First-principles data

Within r²SCAN+U, Li3MnBr5 (P1) (remark: the magnetic order is undecided) is found to have a largest local moment of 4.44 μB, a magnetization of 0.23 T and an energy by which FM order is favored over the best competing order of 0.0 meV per magnetic atom.

Within r²SCAN+U, LiNiO2 (P2_1/c) is found to have a largest local moment of 0.99 μB, a magnetization of 0.00 T and an energy by which FM order is favored over the best competing order of -3 meV per magnetic atom.

Mo2MnB4 (Immm) was studied in DFT-r2SCAN, where its largest local moment equals 3.22 μB, its magnetization equals 0.00 T, its unsigned degree of spin polarisation at EF equals 0.0 % and its energy by which FM order is favored over the best competing order equals -99 meV per magnetic atom.

Within r²SCAN+rVV10, Eu2SnBr6 (P-3m1) (remark: the magnetic order is undecided) is found to have a largest local moment of 6.92 μB, a magnetization of 0.57 T and an energy by which FM order is favored over the best competing order of 0.0 meV per magnetic atom.

URh2Pd (P4/mmm) was studied in DFT-r2SCAN, where its largest local moment equals 1.29 μB, its magnetization equals 0.12 T, its unsigned degree of spin polarisation at EF equals 76 % and its energy by which FM order is favored over the best competing order equals 8 meV per magnetic atom.

Re2Al3Ge (P4mm) was studied in DFT-r2SCAN, where its largest local moment equals 0.25 μB, its magnetization equals 0.09 T, its unsigned degree of spin polarisation at EF equals 62 % and its energy by which FM order is favored over the best competing order equals 6 meV per magnetic atom.

Within r²SCAN+U, O3-NaFeO2 is found to have a largest local moment of 4.03 μB, a magnetization of 0.00 T and an energy by which FM order is favored over the best competing order of -1 meV per magnetic atom. As measured, it has a saturation moment per atom of 1.25 μB (in a saturating field, pulsed-field magnetization to 25 T). As measured, NaFeO2 (β, Pna21) has an ordered moment of 4.2 μB (for Fe, 290 K).

LaRh2Sb2 (P4/nmm) was studied in DFT-r2SCAN (remark: the magnetic order is undecided), where its largest local moment equals 0.40 μB, its magnetization equals 0.00 T, its unsigned degree of spin polarisation at EF equals 0.0 % and its energy by which FM order is favored over the best competing order equals 0.0 meV per magnetic atom.

Within DFT-r2SCAN, AgCrGeS4 (P2/m) is found to have a largest local moment of 2.62 μB, a magnetization of 0.00 T and an energy by which FM order is favored over the best competing order of -37.6 meV per magnetic atom.

Ba2AgTeO6 (I4/m) was studied in DFT-r2SCAN, where its largest local moment equals 0.41 μB, its magnetization equals 0.00 T and its energy by which FM order is favored over the best competing order equals -10.3 meV per magnetic atom.

Within DFT-r2SCAN, Sc3Ti2Si3 (P6_3/mcm) (remark: the magnetic order is undecided) is found to have a largest local moment of 0.66 μB, a magnetization of 0.17 T, an unsigned degree of spin polarisation at EF of 14 % and an energy by which FM order is favored over the best competing order of 0.4 meV per magnetic atom.

Within r²SCAN+U, CuMoF6 (P-1) is found to have a largest local moment of 1.05 μB and a magnetization of 0.11 T.

MnOs (P4/mmm) was studied in DFT-PBEsol, where its largest local moment equals 1.96 μB, its magnetization equals 0.00 T, its unsigned degree of spin polarisation at EF equals 0.0 % and its energy by which FM order is favored over the best competing order equals -299 meV per magnetic atom.

Within r²SCAN+rVV10, infinite-layer SrFeO2 is found to have a largest local moment of 3.29 μB, a magnetization of 0.00 T and an energy by which FM order is favored over the best competing order of -134.6 meV per magnetic atom. Experimentally, it has an ordered moment of 3.6 μB (for Fe, at 10 K, by neutron diffraction, on a powder).

Within DFT-r2SCAN, δ-Ti3Hg (Pm-3m) is found to have a largest local moment of 1.13 μB, a magnetization of 0.67 T, an unsigned degree of spin polarisation at EF of 67 % and an energy by which FM order is favored over the best competing order of 26 meV per magnetic atom.

Within r²SCAN+rVV10, Ca2Rh3Ir (R-3m) (remark: the magnetic order is undecided) is found to have a largest local moment of 0.27 μB, a magnetization of 0.08 T, an unsigned degree of spin polarisation at EF of 14 % and an energy by which FM order is favored over the best competing order of 3 meV per magnetic atom.

ZrVGe (I4/mmm) was studied in DFT-r2SCAN, where its largest local moment equals 1.26 μB, its magnetization equals 0.00 T, its unsigned degree of spin polarisation at EF equals 0.0 % and its energy by which FM order is favored over the best competing order equals -49 meV per magnetic atom.

Within DFT-r2SCAN, B2 TaRu (Pm-3m) (remark: the magnetic order is undecided) is found to have a largest local moment of 0.51 μB, a magnetization of 0.20 T, an unsigned degree of spin polarisation at EF of 59 % and an energy by which FM order is favored over the best competing order of 4.4 meV per magnetic atom.

Within DFT-r2SCAN, LiNbO3-type LiReO3 is found to have a largest local moment of 0.65 μB, a magnetization of 0.00 T, an unsigned degree of spin polarisation at EF of 0.0 % and an energy by which FM order is favored over the best competing order of -38 meV per magnetic atom.

wolframite-type NiMoO4 was studied in DFT-r2SCAN, where its largest local moment equals 1.60 μB, its magnetization equals 0.00 T and its energy by which FM order is favored over the best competing order equals -21 meV per magnetic atom. When NiMoO4 (C2/m) is measured, the ordered moment is 1.45 μB (for Ni, 1.5 K, neutron powder diffraction).

Within DFT-r2SCAN, CsTi4Cu2Bi2 (P4/mmm) is found to have a largest local moment of 0.95 μB, a magnetization of 0.00 T, an unsigned degree of spin polarisation at EF of 0.0 % and an energy by which FM order is favored over the best competing order of -2 meV per magnetic atom.

Ti3Nb2Mo (P3m1) was studied in DFT-r2SCAN (remark: the magnetic order is undecided), where its largest local moment equals 0.28 μB, its magnetization equals 0.04 T, its unsigned degree of spin polarisation at EF equals 12 % and its energy by which FM order is favored over the best competing order equals 1 meV per magnetic atom.

Li2MoO3 (P-1) was studied in r²SCAN+U, where its largest local moment equals 0.94 μB and its magnetization equals 0.00 T.

LuCrC2 (Pnma) was studied in DFT-r2SCAN, where its largest local moment equals 0.80 μB, its magnetization equals 0.19 T, its unsigned degree of spin polarisation at EF equals 1 % and its energy by which FM order is favored over the best competing order equals 8 meV per magnetic atom.

Li4Sr3Ge2Sb2 (Immm) was studied in r²SCAN+rVV10, where its largest local moment equals 0.11 μB, its magnetization equals 0.00 T and its energy by which FM order is favored over the best competing order equals -26 meV per magnetic atom.

Nd2TcN3 (Immm) was studied in r²SCAN+rVV10 (remark: 4f moments left out), where its largest local moment equals 0.62 μB, its magnetization equals 0.00 T, its unsigned degree of spin polarisation at EF equals 0.0 % and its energy by which FM order is favored over the best competing order equals -48 meV per magnetic atom.

Within DFT-r2SCAN, Cr4AlGeC2 (P-6m2) is found to have a largest local moment of 1.46 μB, a magnetization of 0.00 T, an unsigned degree of spin polarisation at EF of 0.0 % and an energy by which FM order is favored over the best competing order of -53 meV per magnetic atom.

Ba3Ir4 (R-3m) was studied in DFT-r2SCAN, where its largest local moment equals 0.64 μB, its magnetization equals 0.17 T, its unsigned degree of spin polarisation at EF equals 10 % and its energy by which FM order is favored over the best competing order equals 15 meV per magnetic atom.

Sc2MgFe (P4/mmm) was studied in DFT-r2SCAN, where its largest local moment equals 2.20 μB, its magnetization equals 0.14 T, its unsigned degree of spin polarisation at EF equals 17 % and its energy by which FM order is favored over the best competing order equals 11 meV per magnetic atom.

NaSmMnO4 (I4mm) was studied in DFT-r2SCAN (remark: 4f moments left out), where its largest local moment equals 2.34 μB, its magnetization equals 0.00 T and its energy by which FM order is favored over the best competing order equals -11 meV per magnetic atom.

PaH2 (I4/mmm) was studied in DFT-r2SCAN (remark: the magnetic order is undecided), where its largest local moment equals 0.25 μB, its magnetization equals 0.14 T, its unsigned degree of spin polarisation at EF equals 10 % and its energy by which FM order is favored over the best competing order equals 1 meV per magnetic atom.

Within DFT-r2SCAN, CaLaNi2N2 (P-4m2) (remark: the magnetic order is undecided) is found to have a largest local moment of 0.45 μB, a magnetization of 0.13 T, an unsigned degree of spin polarisation at EF of 89 % and an energy by which FM order is favored over the best competing order of 3.4 meV per magnetic atom.